Simulation summary

Calculations on Mg2RuGa intermetallic in P63/mmc, #194 with vdW-DF2 yield a volume of 19 Å³ per atom.

Calculations on zirconium nitride (Zr4N) in Cmmm, #65 with SCAN+rVV10 yield a volume of 19 Å³ per atom.

Calculations on BaZnIn intermetallic in C2/m, #12 with PBEsol yield a volume of 28 Å³ per atom.

Calculations on Al2SiS in I-42d, #122 (+2% [100] uniaxial strain) with PBEsol yield a volume of 22 Å³ per atom.

Calculations on nickel indium germanide (Ni4InGe3) in Im-3m, #229 with mBEEF yield a volume of 13 Å³ per atom.

As measured, AlAs (F-43m) at ambient pressure has a volume of 22.67 Å³/atom (diffraction). With LDA, we obtain for WZ aluminum arsenide (2 GPa) a volume of 22 Å³ per atom.

Calculations on Y2NiAg in Amm2 with HSE06 yield a volume of 23 Å³ per atom.

With vdW-DF3-opt2, we obtain for TlHF2 in R-3m, #166 (-1% [0001] uniaxial strain) a volume of 19 Å³ per atom.

In the lab, Mg2FeH6 (Fm-3m) at ambient pressure shows a volume of 7.38 Å³/atom (diffraction). With PBEsol, we obtain for magnesium iron hydride in Fm-3m, #225 (10 GPa) a volume of 6 Å³ per atom.

With PBEsol, we obtain for SrS2 in I4/mcm a volume of 23 Å³ per atom.

In the lab, CV2 (Pbcn) shows a volume of 10.99 Å³/atom (diffraction). With PBEsol, we obtain for CV2 in P-3m1 a volume of 11 Å³ per atom.

Calculations on TaMoAs2 in Imm2 (+2% biaxial strain in the (100) plane) with SCAN+rVV10 yield a volume of 17 Å³ per atom.

Calculations on NbCuRhAl intermetallic in P4mm, #99 with OFR2 yield a volume of 14 Å³ per atom.

When GaP (F-43m) is measured, the volume is 20.24 Å³/atom (diffraction). Calculations on 2H-gallium phosphide with LDA yield a volume of 20 Å³ per atom.

With MACE-MPA-0 (machine-learned potential), we obtain for strontium titanium niobium oxide (Sr2TiNbO6) in I4/m, #87 (+1% [110] uniaxial strain) a volume of 13 Å³ per atom.

With SevenNet-0 (machine-learned potential), we obtain for Sn2Ge3Si3 in Amm2, #38 a volume of 25 Å³ per atom.

With PBEsol, we obtain for Al4P3Sb in Amm2, #38 (-1.2% [100] uniaxial strain) a volume of 22 Å³ per atom.

Calculations on yttrium scandium gold silicide (Y3Sc3AuSi2) in P-62m, #189 with PBEsol yield a volume of 22 Å³ per atom.

Calculations on ZnSiN2 in R3m (at 5 GPa) with PET-OMAD-S+D3(BJ) (machine-learned potential) yield a volume of 10 Å³ per atom.

Calculations on LuHAt2 in P63/mmc, #194 (4 GPa) with r²SCAN+D3(BJ)-ATM yield a volume of 25 Å³ per atom.

Calculations on Ti2V2Au intermetallic in I4/mmm, #139 with MACE-MPA-0 (machine-learned potential) yield a volume of 16 Å³ per atom.

Calculations on CoNiCuGa2 intermetallic in P3m1, #156 with OFR2 yield a volume of 13 Å³ per atom.

Calculations on Cd2HgS2Te in Cm, #8 with PET-MAD-S 1.6 (machine-learned potential) yield a volume of 29 Å³ per atom.

With LDA, we obtain for scandium indium aluminum nitride (ScIn2AlN4) in R-3m, #166 (+1.2% biaxial strain parallel to (0001)) a volume of 11 Å³ per atom.

Calculations on RuCu4 intermetallic in R-3m, #166 with HISS yield a volume of 12 Å³ per atom.

Calculations on Ni8Sn intermetallic in I4/mmm, #139 with PBEsol yield a volume of 11 Å³ per atom.

With HSE06+D3(BJ), we obtain for hafnium titanium telluride (HfTiTe4) in P2/m, #10 (3 GPa) a volume of 25 Å³ per atom.

With Stillinger-Weber (force field), we obtain for Hg2STe in P3m1 a volume of 29 Å³ per atom.

With MACE-MPA-0 (machine-learned potential), we obtain for Hf2NbPt in Fm-3m a volume of 19 Å³ per atom.

Calculations on ScClIBr in C2, #5 with PET-MAD-S 1.6+D3(BJ) (machine-learned potential) yield a volume of 33 Å³ per atom.

Calculations on CuAu-ordered GaAlAs2 in P-4m2 (-2.25% biaxial strain in the (100) plane) with PBEsol yield a volume of 22 Å³ per atom.

With LDA, we obtain for Ru3Pt2Ni intermetallic in P4/mmm, #123 a volume of 13 Å³ per atom.